Computed values

platinum dibismuthide (I4/mmm), -1% biaxial strain in the (001) plane by PBE+D3(BJ) → lattice parameter along the a axis 3.360 Å, c 12.77 Å, calculated density 14.13 g/cm³, avg. NN distance rNN 2.966 Å, shortest Bi nearest-neighbour distance 2.966 Å, longest Bi bond length in the first coordination shell 2.966 Å; vs experimental value: unstrained PtBi2 (pyrite, Pa-3): density 13.526 g/cm³ (298 K)
PbSiC₂ (R3m), -1% biaxial strain in the (0001) plane by PBE → lattice parameter along the a axis 3.384 Å, c 17.09 Å, calculated density 7.617 g/cm³, avg. NN distance rNN 1.975 Å, shortest Si nearest-neighbour distance 1.841 Å, longest Si bond length in the first coordination shell 2.029 Å
CoPtNiAl₃ intermetallic (Amm2) by r2SCAN → lattice parameter along the a axis 3.062 Å, b lattice parameter 4.076 Å, c 12.19 Å, calculated density 8.594 g/cm³, avg. NN distance rNN 2.502 Å
BaCaAl₇Ga intermetallic (P2) by PBE → lattice parameter along the a axis 6.326 Å, b lattice parameter 6.352 Å, c 6.425 Å, calculated density 3.208 g/cm³, avg. NN distance rNN 2.806 Å, β angle of the conventional unit cell 119.1 deg
Mo2C (Pbcn), -0.5% biaxial strain in the (001) plane by LDA → lattice parameter along the a axis 4.666 Å, b lattice parameter 5.937 Å, c 5.170 Å, calculated density 9.457 g/cm³, avg. NN distance rNN 2.075 Å, shortest C nearest-neighbour distance 2.075 Å; vs experimental value: Mo2C (Pbcn): a = 4.731 Å (powder XRD, on the paper's own axes); unstrained Mo2C (β, orthorhombic, Pbcn): density 9.18 g/cm³
Zn₄S₃Se (Pm) by r2SCAN → lattice parameter along the a axis 9.450 Å, b lattice parameter 3.860 Å, c 9.455 Å, calculated density 4.462 g/cm³, avg. NN distance rNN 2.346 Å, β angle of the conventional unit cell 109.5 deg
AgSbAsI (Pmc21) by PBEsol → lattice parameter along the a axis 3.550 Å, b lattice parameter 5.131 Å, c 11.88 Å, calculated density 6.620 g/cm³, avg. NN distance rNN 2.685 Å
Sr2ScTaO6 (C2/c), +1% biaxial strain in the (001) plane by PBEsol → lattice parameter along the a axis 8.058 Å, b lattice parameter 8.176 Å, c 7.936 Å, calculated density 6.316 g/cm³, avg. NN distance rNN 2.117 Å, shortest Sc nearest-neighbour distance 2.071 Å
B₆N₅P (P6̄2m) by rev-vdW-DF2 → lattice parameter along the a axis 4.573 Å, c 6.660 Å, calculated density 2.284 g/cm³, avg. NN distance rNN 1.500 Å
Mg₂CdSn₅Se₈ (magnesium cadmium tin selenide) (Pm), +1.6% biaxial strain in the (001) plane by rev-vdW-DF2 → lattice parameter along the a axis 10.14 Å, b lattice parameter 4.202 Å, c 11.23 Å, calculated density 5.079 g/cm³, avg. NN distance rNN 2.698 Å, shortest Cd nearest-neighbour distance 2.602 Å
copper gallium oxide (Cmc2₁), at 2.5 GPa by PBEsol → lattice parameter along the a axis 3.150 Å, b lattice parameter 5.830 Å, c 9.748 Å, calculated density 6.132 g/cm³, avg. NN distance rNN 1.869 Å; vs experimental value: CuGaO2 (R-3m) at ambient pressure: density 6.034 g/cm³ (X-ray)
K₃FeSi₂O₇ (P6₃/mmc) by PBE+U → lattice parameter along the a axis 5.587 Å, c 13.64 Å
CuCrPbO4 (C2/m) by PBE+U → lattice parameter along the a axis 11.08 Å, b lattice parameter 6.142 Å, c 7.068 Å, β angle of the conventional unit cell 125.1 deg
HfSiC₂ (P3m1), -1.5% biaxial strain in the (0001) plane by PBE → lattice parameter along the a axis 3.265 Å, c 16.83 Å, calculated density 7.395 g/cm³, avg. NN distance rNN 1.991 Å, shortest Si nearest-neighbour distance 1.886 Å, longest Si bond length in the first coordination shell 1.980 Å
molybdenum trioxide, nanosheet, -0.5% uniaxial strain in its plane, at right angles to a shortest lattice vector by PBE → lattice parameter along the a axis 3.682 Å, b lattice parameter 3.910 Å, avg. NN distance rNN 1.767 Å, distance between the outermost atomic planes 6.396 Å, shortest Mo nearest-neighbour distance 1.680 Å, longest Mo bond length in the first coordination shell 2.173 Å
In₅GaTe₂Se₄ (P3m1), +0.5% uniaxial strain along [11-20] by PBE+D3(BJ) → lattice parameter along the a axis 4.095 Å, c 24.98 Å, calculated density 5.543 g/cm³, avg. NN distance rNN 2.697 Å, shortest Te nearest-neighbour distance 2.813 Å, longest Te bond length in the first coordination shell 2.816 Å
Ta₂Mo₂SeTe₇ (Pm), +1.5% biaxial strain in the (001) plane by r2SCAN+rVV10 → lattice parameter along the a axis 6.497 Å, b lattice parameter 3.566 Å, c 13.48 Å, calculated density 8.129 g/cm³, avg. NN distance rNN 2.729 Å, shortest Te nearest-neighbour distance 2.693 Å
Sn5Ge5Si6 (Cm), +0.75% biaxial strain in the (001) plane by PBEsol → lattice parameter along the a axis 28.19 Å, b lattice parameter 4.137 Å, c 7.175 Å, calculated density 4.622 g/cm³, avg. NN distance rNN 2.484 Å, shortest Sn nearest-neighbour distance 2.563 Å
CuPt-ordered In₂PAs (R3m), +3% biaxial strain in the (10-10) plane by r2SCAN → lattice parameter along the a axis 4.213 Å, c 21.44 Å, calculated density 4.950 g/cm³, avg. NN distance rNN 2.607 Å, shortest As nearest-neighbour distance 2.634 Å, longest As bond length in the first coordination shell 2.698 Å
MgCdHg₂Te₄ (magnesium cadmium mercury telluride) (Pmm2), +0.75% uniaxial strain along [001] by r2SCAN → lattice parameter along the a axis 4.627 Å, b lattice parameter 9.244 Å, c 6.556 Å, calculated density 6.207 g/cm³, avg. NN distance rNN 2.820 Å, shortest Hg nearest-neighbour distance 2.846 Å
WTiCN (P3̄m1), +0.75% biaxial strain in the (0001) plane by PBEsol → lattice parameter along the a axis 2.934 Å, c 10.96 Å, calculated density 10.48 g/cm³, avg. NN distance rNN 2.158 Å, shortest W nearest-neighbour distance 2.159 Å, longest W bond length in the first coordination shell 2.224 Å
MnPTe3 (C2/m), -3% biaxial strain in the (001) plane by rev-vdW-DF2 → lattice parameter along the a axis 7.097 Å, b lattice parameter 10.82 Å, c 7.064 Å, calculated density 6.127 g/cm³, avg. NN distance rNN 2.475 Å, shortest P nearest-neighbour distance 2.186 Å
NbNO (I41md), at 16 GPa by PBE → lattice parameter along the a axis 3.894 Å, c 9.723 Å, calculated density 5.537 g/cm³, avg. NN distance rNN 1.920 Å, shortest O nearest-neighbour distance 1.951 Å, longest O bond length in the first coordination shell 1.951 Å
CaFe₂B₂O₆ (I4/mcm) by PBE+U → lattice parameter along the a axis 9.243 Å, c 6.450 Å